DFT results

MnCo2Sn (Fm-3m), +2.25% shear strain between [110] and [001]; r2SCAN+rVV10; net magnetic moment μ 1.30 μB per atom [measured: unstrained MnCo2Sn (Fm-3m): saturation moment per atom 1.235 μB (powder, 5 K, SQUID)]
Rb3TeF (Pm-3m), +3% biaxial strain in the (001) plane, other dimensions held; PET-OMAD-S (machine-learned potential); energy relative to the unstrained structure 7.911 meV atom⁻¹; average of the two in-plane principal stresses (tension taken as positive) 1.239 GPa
Cs2PdH4 (P42/mnm); PBEsol; mean atomic volume 23.4 Å³/atom
SrAg2Se2 (R-3m); r2SCAN; E_f -0.96 eV atom⁻¹
Pd-Pt-Ag compound PdPt5Ag2 (#71), +1.6% uniaxial strain along [001]; r2SCAN (remark: without LO-TO splitting); ω_max(Γ) 212 cm⁻¹
10H-zinc sulfide; r2SCAN; mean atomic volume 19.6 Å³/atom [measured: volume 19.76 Å³/atom (10-layer polytype, diffraction)]
MgHgGe2As4 (#82), +1.2% uniaxial strain along [001]; r2SCAN; mean atomic volume 25.1 Å³/atom
LuNbO4 (P4/nbm); PBEsol; average electronic part of the relative permittivity 5.198; directionally averaged long-wavelength refractive index 2.280; ne − no 0.061
Co-Mn-Ni compound CoMn3Ni4 (#123), +0.8% uniaxial strain along [110]; PBEsol (remark: not the ground state); mean lateral strain ε_lat -0.278 %
sodium silver zinc sulfide (NaAgZnS2) (#156); PET-OMat-S (machine-learned potential); mean atomic volume 20.8 Å³/atom
Si3C (#44), -4.5% biaxial strain in the (001) plane; HSE06; calculated bandgap 0.00 eV
Ca3Zn3BiSb2H3 (#146); HSE06; calculated bandgap 1.41 eV
Sc2TiAlO (P4/mmm); PBEsol; density of states within about 0.2 eV of the Fermi energy 0.712 states/eV per atom; G_Hill 71.99 GPa; VRH Young's modulus 181.0 GPa; C11 214.4 GPa; C12 50.84 GPa; C13 87.77 GPa
CdInAsS (#160); RPA@r2SCAN; E_f -0.56 eV atom⁻¹
W-Ru-Ni compound W2RuNi (#25); SOGGA11; density of states within about 0.2 eV of the Fermi energy 0.952 states/eV per atom; Fermi-surface average of vF 3.416 10⁵ m/s
titanium gallium nitride (Ti2GaN) (#160); LAK (remark: doubtful: it includes the strain energy of another functional's geometry); E_f -1.20 eV atom⁻¹
Fe-Pt compound Fe4Pt5 (#139); r2SCAN (remark: without LO-TO splitting); ω_max(Γ) 219 cm⁻¹
GeSi3 (R-3), +0.5% biaxial strain in the (0001) plane; GFN1-xTB (tight binding); density of states within about 0.2 eV of the Fermi energy 0.136 states/eV per atom; energy relative to the unstrained structure 0.412 meV atom⁻¹; average of the two in-plane principal stresses (tension taken as positive) 0.660 GPa
Mg-Cd-Sn compound MgCd2Sn (#123), on the lattice of MgAg2Sn; r2SCAN; density of states within about 0.2 eV of the Fermi energy 0.306 states/eV per atom; Fermi-surface average of vF 13.08 10⁵ m/s; direction-averaged Drude plasma frequency 9.098 eV; bare in-plane plasma frequency ωp,ab 8.941 eV; intraband plasma energy for polarisation parallel to the c axis 9.404 eV; direction-averaged ρλ 8.848 10⁻¹⁶ Ω m²
Ga3P2As (C222); OFR2 (remark: doubtful: it includes the strain energy of another functional's geometry); E_f -0.44 eV atom⁻¹
ZrSc2Pt3Pd3In3 (#44), +2% biaxial strain in the (100) plane, other dimensions held; PET-MAD-S 1.6 (machine-learned potential); min. optical phonon freq. at Γ (imag. as negative) -28.46 cm⁻¹
ordered HgS0.5Se0.5 (#160); PBEsol; calculated bandgap 0.00 eV
MgCdSi2As4 (#82), +1.2% uniaxial strain along [110]; PBEsol; calculated bandgap 1.05 eV
Cu6S2Se (#139); PBEsol+U; C44 35.09 GPa; polycrystalline Poisson's ratio ν (Hill average) 0.384; polycrystalline longitudinal elastic wave velocity vl 4.538 km s⁻¹; polycrystalline shear wave velocity 1.969 km s⁻¹; elastic-constant Debye temperature TD 270.7 K
CaZnSi2N4 (#82); r2SCAN; a 4.859 Å; unit-cell parameter c 7.618 Å; density ρ 4.019 g/cm³; mean nearest-neighbour distance 1.865 Å
W3N (P6322); PBEsol; room-temperature resistivity 47.6 μΩ-cm
Ag-La-Sn compound AgLaSn (#194), on the lattice of MgLaSn; PBEsol+SOC; density of states within about 0.2 eV of the Fermi energy 0.565 states/eV per atom
Co4P4SeS3 (#146), +2.4% biaxial strain in the (10-10) plane, other dimensions held; r2SCAN; mean nearest-neighbour distance 2.217 Å; minimum first-shell distance around Co 2.229 Å; longest Co bond length in the first coordination shell 2.373 Å
Hg2Cd3S2Te3 (#44); BEEF-vdW; mean atomic volume 33.2 Å³/atom
barium scandium bismuth oxide (Ba2ScBiO6) (#225); r2SCAN+rVV10; mean atomic volume 14.6 Å³/atom
Mn-Co-Al compound Mn2CoAl (#216), +0.5% uniaxial strain along [001]; mBJ; net magnetic moment μ 1.97 μB per atom [measured: unstrained Mn2CoAl (F-43m): saturation moment per atom 0.4875 μB (polycrystal, 5 K, SQUID)]
sodium bismuth hafnium oxide (NaBiHf2O6) (#146); MACE-MPA-0 (machine-learned potential); C44 69.50 GPa; polycrystalline Poisson's ratio ν (Hill average) 0.260; polycrystalline longitudinal elastic wave velocity vl 5.058 km s⁻¹; polycrystalline shear wave velocity 2.881 km s⁻¹; elastic-constant Debye temperature TD 397.9 K